r²SCAN run on rhombohedral CsNbO3 (R3m, #160) finished: density = 5.910 g/cm3, average nearest-neighbor distance = 2.067 Å, lattice constant a = 5.998 Å, lattice parameter c = 7.407 Å, average of the 12 shortest interatomic distances from the Cs site = 3.014 Å
r²SCAN run on monoclinic CaIn2O4 (P21/m, #11) finished: CBM effective mass = 0.33 m_e
HISS+SOC run on hexagonal NbRuZn (P63/mmc, #194) finished: density of states within about 0.2 eV of the Fermi energy = 0.547 states/eV per atom
MACE-MPA-0 (machine-learned potential) run on rhombohedral Pt3Sn2Pb (R32, #155) finished: mean atomic volume = 21.6 Å³/atom
HSE06+BSE run on tetragonal ScN (P42/mnm, #136) finished: n(589 nm) with excitonic effects = 2.592; vs measured: ScN (Fm-3m): refractive index = 2.46
SCAN run on CaIrO3-type MgGeO3, (010) in-plane biaxial strain of +2% finished: E_strained − E_unstrained = 9.989 meV/atom, average in-plane stress (tensile positive) = 9.053 GPa
HSE run on Heusler MnRh2Sn (Fm-3m, #225) finished: mean atomic volume = 15.3 Å³/atom; vs measured: volume = 15.20 Å³/atom (diffraction)
PBEsol+D4 run on GaN finished: lowest optical-branch frequency at the BZ center (negative for an imaginary mode) = 136.1 1/cm
GAM run on cubic ordered Ge0.5Si2.5N4 (F-43m, #216), -0.8% [111] uniaxial strain finished: mean atomic volume = 8.5 Å³/atom
rev-vdW-DF2 run on tetragonal TiTaAu (P4/nmm, #129) finished: density of states within about 0.2 eV of the Fermi energy = 0.924 states/eV per atom
GGA-PBEsol run on tetragonal PbGe3 (P-4m2, #115) finished: compression modulus = 51 GPa
GGA-PBEsol run on tetragonal HfTaIn4 (P4/mmm, #123) finished: elastic constant C33 = 207.1 GPa, elastic constant C44 = 29.84 GPa, ν_VRH = 0.333
HSE run on Be3SO2 (Cmc21) finished: calculated energy gap = 6.59 eV
HSE run on cubic MoCu2 (Fd-3m, #227) (remark: doubtful: it includes the strain energy of another functional's geometry) finished: formation energy from the elements = 0.35 eV/atom
HSE06+D3(BJ) run on orthorhombic VO2At (Cmcm, #63) finished: magnetization M = 0.16 μB per atom
rev-vdW-DF2 run on rhombohedral ordered Mg0.25Cd0.75S0.25Se0.75 (R3m, #160) finished: CBM effective mass = 0.10 m_e
r2SCAN+rVV10 run on tetradymite Bi2Te2S, +1.12% shear, axes [1-100] and [0001] finished: average nearest-neighbor distance = 3.015 Å, shortest center-to-vertex distance in the Bi coordination polyhedron = 3.004 Å, d_max from Bi to its first coordination shell = 3.033 Å
GW (G0W0 from PBEsol) run on rhombohedral CsYTeSe (R3m, #160) finished: calculated direct gap E_g,dir = 2.877 eV
GGA-PBEsol run on trigonal AlB2Sb3 (P3m1, #156) finished: density of states within about 0.2 eV of the Fermi energy = 0.153 states/eV per atom
HSE run on FePtNi10 (C2/m) finished: formation energy from the elements = -0.24 eV/atom
HSE run on rhombohedral CaZrN2 (R-3m, #166), external pressure of 3 GPa finished: calculated direct gap E_g,dir = 2.122 eV
LDA run on La4Hg3Zn (P4/mmm), at 8 GPa finished: density of states within about 0.2 eV of the Fermi energy = 0.935 states/eV per atom
r²SCAN run on tetragonal ordered AlP0.8As0.2 (I-4m2, #119), external pressure of 1 GPa finished: lowest optical-branch frequency at the BZ center (negative for an imaginary mode) = 94.21 1/cm, average lattice thermal conductivity at 300 K = 55.07 W m⁻¹ K⁻¹, κ_L perpendicular to c at 300 K = 65.49 W m⁻¹ K⁻¹, mean phonon thermal conductivity κ_ph at 300 K, excluding phonon-isotope scattering = 55.07 W m⁻¹ K⁻¹
r²SCAN run on monoclinic ordered K0.5Na0.5ZrO3 (Cm, #8) finished: average high-frequency dielectric constant = 3.547, polarization-averaged long-wavelength refractive index = 1.883
B3PW91 run on SrInGeH (P3m1) finished: calculated energy gap = 1.41 eV
r²SCAN run on trigonal InPt2Te3 (P-3m1, #164) finished: intrinsic resistivity at 300 K = 20.6 micro-ohm cm
SCAN run on Cs2SnHgBr6 (R-3), +3.6% biaxial strain in the (0001) plane finished: calculated direct gap E_g,dir = 1.274 eV
PET-OMAD-S (machine-learned potential) run on triclinic ordered LiZn0.5Cd0.5InSe3 (P1, #1) finished: polycrystalline transverse sound velocity = 1.762 km/s, θ_D from the mean sound velocity = 199.7 K
GGA-PBEsol run on ZrTaAlC (P63mc) finished: density of states within about 0.2 eV of the Fermi energy = 0.318 states/eV per atom, Voigt–Reuss–Hill shear modulus = 117.8 GPa, Hill-averaged Young's modulus = 286.5 GPa, elastic constant C11 = 326.8 GPa, elastic constant C12 = 85.37 GPa, elastic constant C13 = 103.7 GPa
GGA-PBEsol run on tetragonal Y2O2Te (I4/mmm, #139), (110) in-plane biaxial strain of +1.6% finished: lattice constant a = 3.905 Å, lattice parameter c = 12.50 Å, density = 5.881 g/cm3, average nearest-neighbor distance = 2.467 Å, shortest center-to-vertex distance in the O coordination polyhedron = 2.232 Å, d_max from O to its first coordination shell = 2.232 Å
GGA-PBEsol run on TiRhCu (I4mm) finished: density of states within about 0.2 eV of the Fermi energy = 0.508 states/eV per atom, Fermi-surface average of v_F = 2.801 10⁵ m/s, direction-averaged Drude plasma frequency = 3.182 eV, ω_p (basal plane) = 3.196 eV, c-axis unscreened plasma energy = 3.155 eV, (ρλ)_avg over directions = 19.78 10⁻¹⁶ Ω m²
rVV10 run on monoclinic HfSn2S5Se (Cm, #8), -4.5% [001] uniaxial strain finished: calculated energy gap = 0.33 eV